Formula & Space group & System & Method & Remark & Result & experimental value \\
\hline
BiSb3Te6 & #5 & - & PBEsol & doubtful: the k-mesh, or the interpolation on it, may be too coarse & lattice parameter a 7.425 Å; lattice parameter b 22.39 Å; lattice parameter c 4.433 Å & - \\
thortveitite-type In2Si2O7 & - & under 10 GPa & r2SCAN & - & lattice parameter a 6.566 Å; lattice parameter b 8.419 Å; lattice parameter c 4.635 Å; ρ_calc 5.271 g/cm^3; ⟨d_NN⟩ 1.697 Å; mean In-site bond distance (CN = 6) 2.139 Å & In2Si2O7 (C2/m): a = 6.626, b = 8.604, c = 4.707 Å (single crystal, 300 K, single-crystal X-ray diffraction, on the paper's own axes); In2Si2O7 (C2/m) at ambient pressure: density = 5112 kg/m³ \\
Ni4In3Sn2Sb & P3m1 & -3.6% biaxial strain in the (0001) plane & r2SCAN & - & lattice parameter a 3.961 Å; lattice parameter c 13.29 Å; ρ_calc 8.629 g/cm^3; ⟨d_NN⟩ 2.546 Å; minimum first-shell coordination distance d_min of Sb 2.589 Å; longest Sb bond length in the first coordination shell 2.615 Å & - \\
Pb2Sn3HgTe6 & #12 & uniaxially strained by -1.6% along [010] & r2SCAN & - & lattice parameter a 19.89 Å; lattice parameter b 4.446 Å; lattice parameter c 9.022 Å; ρ_calc 7.422 g/cm^3; ⟨d_NN⟩ 3.139 Å; minimum first-shell coordination distance d_min of Hg 3.137 Å & - \\
SrZrSb & I4/mmm & +3.6% biaxial strain in the (001) plane & r2SCAN & - & lattice parameter a 4.651 Å; lattice parameter c 17.19 Å; ρ_calc 5.369 g/cm^3; ⟨d_NN⟩ 3.206 Å; minimum first-shell coordination distance d_min of Sb 3.107 Å; longest Sb bond length in the first coordination shell 3.598 Å & - \\
C4H5NO4Se & #2 & uniaxially strained by +1.6% along [010] & rVV10 & - & lattice parameter a 6.495 Å; lattice parameter b 7.589 Å; lattice parameter c 7.570 Å; ρ_calc 2.211 g/cm^3; ⟨d_NN⟩ 1.253 Å; minimum first-shell coordination distance d_min of O 1.248 Å & - \\
Zr2CoNi3Ge3 & Amm2 & +1% biaxial strain in the (001) plane & r2SCAN & - & lattice parameter a 3.967 Å; lattice parameter b 10.09 Å; lattice parameter c 6.446 Å; ρ_calc 8.177 g/cm^3; ⟨d_NN⟩ 2.483 Å; minimum first-shell coordination distance d_min of Ni 2.387 Å & - \\
Mo5Ni2 & C2/m & at 9 GPa & r2SCAN & - & lattice parameter a 12.25 Å; lattice parameter b 2.578 Å; lattice parameter c 6.659 Å; ρ_calc 10.24 g/cm^3; ⟨d_NN⟩ 2.563 Å; minimum first-shell coordination distance d_min of Mo 2.559 Å & - \\
Hf2Ir2Co2InGa & P-4m2 & - & r2SCAN & - & lattice parameter a 4.575 Å; lattice parameter c 5.925 Å; ρ_calc 13.98 g/cm^3; ⟨d_NN⟩ 2.695 Å; minimum first-shell coordination distance d_min of Ir 2.710 Å; longest Ir bond length in the first coordination shell 3.237 Å & - \\
InAlPAs & R3m & - & r2SCAN & - & lattice parameter a 4.090 Å; lattice parameter c 40.18 Å; ρ_calc 4.239 g/cm^3; ⟨d_NN⟩ 2.452 Å & - \\
AgAu & #51 & - & r2SCAN & - & lattice parameter a 4.814 Å; lattice parameter b 2.855 Å; lattice parameter c 5.078 Å; ρ_calc 14.51 g/cm^3; ⟨d_NN⟩ 2.855 Å & - \\
CaMg2Ir & #63 & (001) plane strained biaxially by +0.5% & r2SCAN & - & lattice parameter a 4.265 Å; lattice parameter b 10.44 Å; lattice parameter c 7.971 Å; ρ_calc 5.259 g/cm^3; ⟨d_NN⟩ 2.785 Å; minimum first-shell coordination distance d_min of Ir 2.707 Å & - \\
high quartz (SiO2) & - & - & r2SCAN & - & lattice parameter a 5.062 Å; lattice parameter c 5.544 Å; ρ_calc 2.433 g/cm^3; ⟨d_NN⟩ 1.609 Å; closest interatomic contact involving silicon 1.609 Å & a = 4.999, c = 5.457 Å (β-quartz (high temperature), high-temperature phase), density = 2.533 g/cm³ (β-quartz, high-temperature phase) \\
MnIrCoAl & #216 & - & r2SCAN & - & lattice parameter a 5.878 Å; ρ_calc 10.89 g/cm^3; ⟨d_NN⟩ 2.545 Å & - \\
V2MnRu3 & #123 & - & PBEsol & not the ground state & lattice parameter a 2.988 Å; lattice parameter c 8.838 Å; ρ_calc 9.681 g/cm^3; ⟨d_NN⟩ 2.548 Å & - \\
CS2 & #136 & under 2 GPa & HSE06+D3 & - & lattice parameter a 4.951 Å; lattice parameter c 5.733 Å; ρ_calc 1.799 g/cm^3; ⟨d_NN⟩ 1.538 Å; minimum first-shell coordination distance d_min of C 1.538 Å; longest C bond length in the first coordination shell 1.538 Å & CS2 (Cmce) at ambient pressure: density = 1.554 g/cm³ \\
SnGe6Se3S2Te2 & #44 & under 1 GPa & r2SCAN & - & lattice parameter a 3.937 Å; lattice parameter b 5.754 Å; lattice parameter c 29.80 Å; ρ_calc 5.464 g/cm^3; ⟨d_NN⟩ 2.635 Å; minimum first-shell coordination distance d_min of S 2.508 Å & - \\
SrCuAs & P63/mmc & - & r2SCAN & - & lattice parameter a 4.251 Å; lattice parameter c 8.577 Å; ρ_calc 5.594 g/cm^3; ⟨d_NN⟩ 2.723 Å & a = 4.273 Å (X-ray diffraction) \\
BaCaZn2Sn2 & #44 & under 4 GPa & r2SCAN & - & lattice parameter a 4.566 Å; lattice parameter b 17.55 Å; lattice parameter c 7.880 Å; ρ_calc 5.738 g/cm^3; ⟨d_NN⟩ 2.863 Å; minimum first-shell coordination distance d_min of Ba 3.408 Å & - \\
CdAl4As2P2S & Pm & +0.75% biaxial strain in the (001) plane & HSE06 & - & lattice parameter a 6.916 Å; lattice parameter b 3.994 Å; lattice parameter c 16.44 Å; ρ_calc 3.429 g/cm^3; ⟨d_NN⟩ 2.397 Å; minimum first-shell coordination distance d_min of As 2.449 Å & - \\
In2Al2PSb3 & #115 & - & r2SCAN & - & lattice parameter a 4.384 Å; lattice parameter c 12.43 Å; ρ_calc 4.727 g/cm^3; ⟨d_NN⟩ 2.646 Å & - \\
SiCoGe & #62 & - & r2SCAN & - & lattice parameter a 7.042 Å; lattice parameter b 3.774 Å; lattice parameter c 6.321 Å; ρ_calc 6.312 g/cm^3; ⟨d_NN⟩ 2.307 Å & - \\
C5H6IN3O2 & #19 & under 1 GPa & r²SCAN+D3(BJ) & - & lattice parameter a 6.635 Å; lattice parameter b 8.560 Å; lattice parameter c 13.52 Å; ρ_calc 2.310 g/cm^3; ⟨d_NN⟩ 1.200 Å; minimum first-shell coordination distance d_min of O 1.230 Å & C5H6IN3O2 (P212121): a = 6.702, b = 9.243, c = 13.476 Å (single crystal, 173 K, single-crystal X-ray diffraction, on the paper's own axes) \\
TaNb3P8 & #1 & (001) plane strained biaxially by +2.4% & r2SCAN & - & lattice parameter a 4.839 Å; lattice parameter b 6.743 Å; lattice parameter c 6.743 Å; ρ_calc 5.923 g/cm^3; ⟨d_NN⟩ 2.477 Å; minimum first-shell coordination distance d_min of Nb 2.585 Å & - \\